First-principles data

## cubic LiBr (space group F4̄3m)
HSE06 results
calculated widest gap near the Fermi level: 6.102 eV
calculated gap between filled and empty levels: 6.102 eV
experiment: LiBr (rock salt, Fm-3m): band gap 7.6 eV (mostly low-temperature values)

## chalcopyrite CuBSe2 (space group I-42d), P substituting for Cu, 1 in 8
DD-r2SCANH results
remark: doubtful
calculated widest gap near the Fermi level: 1.573 eV

## corundum-type Ga₂O₃, point defect B_Ga, 1 in 16
RS-DDH results
calculated widest gap near the Fermi level: 5.228 eV
calculated gap between filled and empty levels: 5.228 eV
experiment: undoped Ga2O3 (α, corundum, R-3c): band gap 5.1 eV

## BaPbO3 (space group Imma)
BEEF-vdW results
calculated widest gap near the Fermi level: 0.256 eV
calculated gap between filled and empty levels: 0.256 eV

## rhombohedral CdHg₂ZnS₄ (space group R3m), point defect V_S⁰ (next to 1 Hg and 3 Zn), 32-atom cell
evGW0@PBEsol results
calculated widest gap near the Fermi level: 1.229 eV
calculated gap between filled and empty levels: 1.229 eV

## SnS₂, point defect O_S in a sheet, 1 in 24
r2SCAN results
calculated widest gap near the Fermi level: 1.887 eV
calculated gap between filled and empty levels: 1.887 eV

## B-V₂O₅ (space group C2/c)
AM05+U results
calculated widest gap near the Fermi level: 1.590 eV
calculated gap between filled and empty levels: 1.590 eV
experiment: V2O5 (Pmmn): optical gap 2.31 eV (powder, diffuse reflectance)

## monoclinic InGaSSe (space group C2/m)
DD-RSH-CAM results
calculated widest gap near the Fermi level: 2.098 eV
calculated gap between filled and empty levels: 2.098 eV

## hexagonal CuCNS (space group P6₃mc), point defect Cr_Cu, 1 in 8
M06-2X results
calculated widest gap near the Fermi level: 4.049 eV
calculated gap between filled and empty levels: 4.049 eV
net spin moment of the cell: 5 μB
largest spin moment on one atom: 4.253 μB
experiment: undoped CuCNS (P63mc): band gap 3.6 eV

## monoclinic CaC₂N₂S₂ (space group C2/c)
HSE06 results
calculated widest gap near the Fermi level: 4.630 eV
calculated gap between filled and empty levels: 4.630 eV

## trigonal Cd₅Zn₃S₃Se₅ (space group P3m1)
PBE0 results
calculated widest gap near the Fermi level: 2.182 eV
calculated gap between filled and empty levels: 2.182 eV

## rhombohedral Na₄CdAs₂ (space group R3̄m), point defect Sn_As, 1 in 14
HSE06 results
remark: doubtful
calculated widest gap near the Fermi level: 0.567 eV
calculated gap between filled and empty levels: 0.567 eV

## monoclinic Rb₂CdZn₂S₄ (space group C2/m), point defect V_Cd⁰, 36-atom cell
PBEsol results
calculated widest gap near the Fermi level: 2.121 eV
calculated gap between filled and empty levels: 0.000 eV

## tetragonal Ag₂ZnSnS₄ (space group I4̄2m)
B3LYP results
calculated widest gap near the Fermi level: 1.569 eV
calculated gap between filled and empty levels: 1.569 eV

## BaBi2Al2O7 (space group R32), Sn substituting for Bi, 1 in 8
HISS results
remark: doubtful
calculated widest gap near the Fermi level: 2.389 eV

## orthorhombic Ge₃Si₁₃ (space group Pmm2), point defect Bi_Ge (site 3 of 3), 8.33% Bi
HSE06 results
calculated widest gap near the Fermi level: 0.822 eV
calculated gap between filled and empty levels: 0.000 eV

## CsReF8 (space group P4/nmm), Rb substituting for Cs, 1 in 4
HSE06 results
calculated widest gap near the Fermi level: 3.803 eV
calculated gap between filled and empty levels: 3.803 eV

## rhombohedral Ca₂LaTaO₆ (space group R3̄)
DD-PBE0 results
calculated widest gap near the Fermi level: 6.097 eV
calculated gap between filled and empty levels: 6.097 eV

## Na2LiTlCl6 (space group R3), neutral Na vacancy (site 1 of 2), 40-atom cell
HSE06 results
calculated widest gap near the Fermi level: 3.521 eV
net spin moment of the cell: 1 μB

## HgZn2Te3 (space group Cm), Sb substituting for Te (site 1 of 6), 1 in 18
BEEF-vdW results
calculated widest gap near the Fermi level: 0.382 eV
calculated gap between filled and empty levels: 0.000 eV

## monoclinic Cd₃ZnSSe₃ (space group Pm), point defect Au_Cd (site 1 of 3), 1 in 12
LDA results
calculated widest gap near the Fermi level: 0.382 eV
calculated gap between filled and empty levels: 0.000 eV

## zinc-blende CdSe (space group F-43m), Gd substituting for Cd, 1 in 16
BEEF-vdW results
calculated widest gap near the Fermi level: 0.821 eV
calculated gap between filled and empty levels: 0.000 eV
experiment: undoped CdSe (zincblende, F-43m): band gap 1.7 eV (300 K)

## orthorhombic MgHgTe₂ (space group Pmn2₁)
PBEsol results
calculated widest gap near the Fermi level: 0.561 eV
calculated gap between filled and empty levels: 0.561 eV

## tetragonal Cd₂Zn₂SeTe₃ (space group P4̄m2), point defect Mg_Cd, 1 in 8
HSE06 results
calculated widest gap near the Fermi level: 1.747 eV
calculated gap between filled and empty levels: 1.747 eV